1. In₂BiSbS₆ (Pmn2₁), +1.5% biaxial strain in the (100) plane, other dimensions held: DFT-HSE06 calculated band gap 2.35 eV
2. Mg₄HfSnO₈ (F4̄3m): revTPSS calculated band gap 2.58 eV
3. NaLiSrSe₂ (P3m1): DFT-HSE06 calculated band gap 3.63 eV
4. V₂O (P3̄m1), on the lattice of Ti2O: PBEsol+DMFT calculated band gap 0.00 eV
5. MgZn₅Se₄Te₂ (P3m1): DFT-HSE06 calculated band gap 1.58 eV
6. CaAu₃Si (I4mm): mBEEF calculated band gap 0.00 eV
7. Cs₂KLuCl₆ (Fm3̄m): RS-DDH calculated band gap 8.36 eV
8. SrPbF6 (R-3), +6.75% shear strain between [1-100] and [11-20]: DD-r²SCANH+SOC calculated band gap 9.88 eV
9. CaPd2Sn (R-3m), +4.5% uniaxial strain along [1-100]: DFT-HSE06 calculated band gap 0.00 eV
10. CuGa₃Bi₂Te₂ (P4̄m2): DFT-HSE06 calculated band gap 0.00 eV
11. Rh2ZnIn (P4/mmm): PBEsol+DMFT calculated band gap 0.00 eV
12. ordered BeTe₀.₇₅Se₀.₂₅ (Amm2), +3% biaxial strain in the (010) plane, other dimensions held: DFT-HSE06 calculated band gap 2.56 eV
13. KTaF₆ (R3̄m), on the lattice of TlTaF6: CAM-B3LYP+SOC calculated band gap 11.74 eV
14. ZnGePAs (Cc): DFT-HSE06 calculated band gap 1.61 eV
15. NaAg₃HfS₄ (P4̄3m), +3.38% shear strain between [001] and [110]: TASK calculated band gap 2.77 eV
16. LiAuH₂ (R3̄m), +3% uniaxial strain along [0001]: DFT-HSE06 calculated band gap 0.88 eV
17. CuAlS₂ (P6₃/mmc), -1.2% uniaxial strain along [11-20]: LDA (VWN) calculated band gap 1.20 eV [measured: unstrained CuAlS2 (chalcopyrite, I-42d): band gap = 3.49 eV]
18. Ge₂N₂O (Cmc2₁), +1.6% biaxial strain in the (001) plane: DD-RSH-CAM calculated band gap 5.57 eV
19. NaPd₂ (Fd3̄m): HISS calculated band gap 0.00 eV
20. α-W2C (P-3m1): optB88-vdW calculated band gap 0.00 eV [measured: W2C (hexagonal): band gap = 0 eV (a metal, no gap)]
21. PtRhB₂ (I4̄m2), at 1.5 GPa: r²SCAN+D3(BJ)+SOC calculated band gap 0.00 eV
22. Ba₂Bi₂O₂Te₃ (C2/m), on the lattice of Ba2Bi2O2Se3: DFT-HSE06 calculated band gap 1.67 eV
23. GaAl₂BSb₄ (Pmm2): SOGGA11-X calculated band gap 2.12 eV
24. Cu₂SiS₃ (Imm2): DFT-r2SCAN calculated band gap 0.41 eV [measured: Cu2SiS3 (Cc): band gap = 2.56 eV (powder)]